First-principles data

According to DFT (r2SCAN), NbW2MoSi8(010) (space group Cmmm, #65) (film thickness 7.9 Å) has a calculated energy gap of 0.0 eV.

According to DFT (PBE), SrCaMg2O8 (space group P-1, #2) has a calculated energy gap of 3.1 eV.

At the hybrid DFT (HSE06) level, NaLaZr2O6 (space group Imm2) shows a calculated energy gap of 5.4 eV.

At the DFT (PBEsol) level, In3Al2P5 (space group R3m, #160) shows a calculated energy gap of 1.1 eV. When In3Al2P5 (alloy, P63mc) is measured, the band gap is 2.23 eV (nanostructure, 300 K, photoluminescence).

At the HSE06@PBE level, the (001) surface of ferruccite (NaBF4) (space group Cmcm) (10.3 Å film) shows a calculated energy gap of 10.0 eV.

At the hybrid DFT (HSE06) level, HfZrSiGeO8 (space group I-4m2) shows a calculated energy gap of 6.4 eV.

According to hybrid DFT (HSE06), HfPt3S3Se5 (space group Pm) has a calculated energy gap of 0.9 eV.

According to DFT (PBE), Al2InGaN4 (space group Cm) has a calculated energy gap of 1.8 eV.

At the DFT (PBE) level, ZnAuGe2(100) (space group Pmn21, #31) (film thickness 4.0 Å) shows a calculated energy gap of 0.0 eV.

At the DFT (LDA) level, a (110)-oriented surface of galena (PbS) (space group Fm-3m, #225) (film thickness 6.3 Å) shows a calculated energy gap of 0.0 eV. Experimentally, bulk PbS (NaCl type, Fm-3m) has a band gap of 0.42 eV.

At the HSE06@PBE level, Mg2SnGeO6 (space group R3, #146) shows a calculated energy gap of 4.2 eV.

At the DFT (PBE) level, a (001) surface slab of HfO2 (around 8 angstroms thick, outermost hafnium swapped out for titanium) shows a calculated energy gap of 2.1 eV.

At the DFT (LDA) level, ScAlN2 (space group P4/mmm, #123) shows a calculated energy gap of 0.5 eV.

According to DFT (PBE), rock-salt ZrC(001) (film thickness 14.0 Å) has a calculated energy gap of 0.0 eV.

According to DFT (r2SCAN), GeSiO4 (space group C2221, #20) has a calculated energy gap of 5.2 eV.

At the DFT (PBEsol) level, SiO2(100) (space group I41/amd, #141) (film thickness 7.1 Å) shows a calculated energy gap of 4.3 eV. In the lab, bulk SiO2 (phase not stated) shows a band gap of 8.6 eV.